Task: estimate the LDA result for ZrCl4 (zirconium tetrachloride) (P2/c) (-4.5% uniaxial deformation along [010], cell otherwise fixed).
Answer: calculated lowest direct bandgap 3.238 eV

Task: estimate the GLLB-SC result for cubic double perovskite Sr2CdWO6 (Fm-3m) (at 2 GPa).
Answer: orientationally averaged effective hole mass (harmonic average) 0.689 m0

Task: estimate the SevenNet-0 (machine-learned potential) result for Li2BaMgP2O8 (P-3).
Answer: average volume per atom 12 Å³/atom

Task: estimate the LDA result for NaSr2SiBr (P4mm).
Answer: electronic density of states near the Fermi level (within about 0.2 eV) 0.197 states/eV per atom

Q: What does MS2 give for GaAlP2 (P3m1)?
A: The average volume per atom is 21 Å³/atom.

Q: What does PBEsol give for MnTe (Fm-3m) (remark: not the ground state; without LO-TO splitting)?
A: The highest phonon wavenumber at q = 0 (without LO–TO splitting) is 168 cm-1.
As measured, MnTe (F-43m) has a highest zone-centre phonon of 190 cm⁻¹ (film, 17 K, Raman scattering).

Task: estimate the LDA result for Ge2BiSb3Te8 (R3m) (under biaxial strain of -0.5% in the (0001) plane).
Answer: electronic density of states near the Fermi level (within about 0.4 eV) 0.401 states/eV per atom

Q: What does r²SCAN give for Cu3NbSe3S (R3m) (under biaxial strain of +1% in the (11-20) plane) (remark: doubtful)?
A: The me* is 1.10 m0.